Computed values

Calculations on scandium oxide (ScO₂) (space group No. 12) with HSE06 yield a theoretical energy gap of 5.23 eV.
With PBEsol, we obtain for NbRuIrCo (space group Pmmm) (at 1.5 GPa) a theoretical energy gap of 0.00 eV.
Calculations on Sn₃Ti₂S₇Se₃ (space group No. 156) (+0.75% axial strain in the [112̄0] direction) with revPBE0 (remark: doubtful: the cells may differ in a second way, such as a distortion that only some of them made, so their differences needn't come from the stated change) yield a theoretical energy gap of 1.59 eV.
With PBEsol, we obtain for intermetallic TiNbRh₄Al₂ (space group No. 25) (lattice fixed to that of TiNbCo₄Al₂) a theoretical energy gap of 0.00 eV.
Calculations on intermetallic MgLaScPt₂ (space group No. 22) with HSE06 yield a theoretical energy gap of 0.00 eV.
Calculations on lead germanide (PbGe₃) (space group No. 166) with HSEsol yield a theoretical energy gap of 0.00 eV.
With HISS+SOC, we obtain for rhenium silicide (Re₃Si₄) (space group No. 139) a theoretical energy gap of 0.00 eV.
Calculations on intermetallic ScRhZn₃Cd (space group No. 160) with HSE06 yield a theoretical energy gap of 0.35 eV.
Calculations on SrC2 (space group P42/mnm) with LC-ωPBE yield a theoretical energy gap of 8.51 eV.
Calculations on Ba₄PBr₅ (space group No. 71) with r2SCAN0 yield a theoretical energy gap of 3.17 eV.
When SnO2 (P42/mnm) is measured, the band gap is 3.6 eV (bulk). Calculations on tin oxide (SnO₂) (space group No. 122) with HSE06 yield a theoretical energy gap of 4.12 eV.
Calculations on sodium magnesium indium sulfide (NaMg₂InS₄) (space group No. 121) with DD-PBE0 yield a theoretical energy gap of 4.43 eV.
With r2SCAN0, we obtain for cesium gold sulfide (CsAuS) (space group No. 63) a theoretical energy gap of 3.67 eV.
With r2SCAN0, we obtain for sodium potassium zirconium selenide (NaK₃ZrSe₄) (space group No. 215) (lattice fixed to that of NaAg₃ZrSe₄) a theoretical energy gap of 3.48 eV.
Calculations on TeSe₂ (space group No. 12) (uniaxially strained by +2% along [001], zero transverse strain) with HSE06+D3(BJ) (remark: doubtful: it relaxed to a cell whose proportions differ from the given one's by over 8%) yield a theoretical energy gap of 0.37 eV.
With r2SCANh, we obtain for lead hafnium oxide (Pb₂HfO₄) (space group No. 135) a theoretical energy gap of 3.30 eV.
With B3LYP, we obtain for Zn₅Hg₂S₄Se₃ (space group No. 160) a theoretical energy gap of 1.02 eV.
With SCAN+rVV10, we obtain for InGaS2 (space group R3m) (+1% uniaxial strain along [0001]) a theoretical energy gap of 1.49 eV.
Calculations on potassium lutetium oxide (KLuO₂) (space group No. 194) (+4.5% [11̄00]/[112̄0] shear strain) with B3PW91 yield a theoretical energy gap of 5.60 eV.
Measurements on SiC (2H, P63mc) at ambient pressure find a band gap of 3.2 eV. Calculations on SiC (space group No. 44) (pressure: 4 GPa) with HSE06 yield a theoretical energy gap of 1.07 eV.
Experimentally, BaIn2O4 (monoclinic, P21/c) has a band gap of 2.8 eV (powder, diffuse reflectance). Calculations on barium indium oxide (BaIn₂O₄) (space group No. 227) with DSH yield a theoretical energy gap of 4.29 eV.
Calculations on manganese chromium selenide (MnCr₂Se₄) (space group No. 2) (ε_biax = -2% in the (001) plane) with HISS (remark: doubtful) yield a theoretical energy gap of 1.71 eV.
When Mg3NSb (Pm-3m) is measured, the smallest direct gap is 1.3 eV (film, 295 K, optical absorption onset). With HSE06, we obtain for Mg3NSb (space group Pm-3m) (-1.6% biaxial strain in the (001) plane) (remark: doubtful: the k-points may have missed a band edge, or a crossing of bands) a theoretical energy gap of 1.41 eV.
With HSE06, we obtain for Cd2GaBiO6 (space group R3) a theoretical energy gap of 1.52 eV.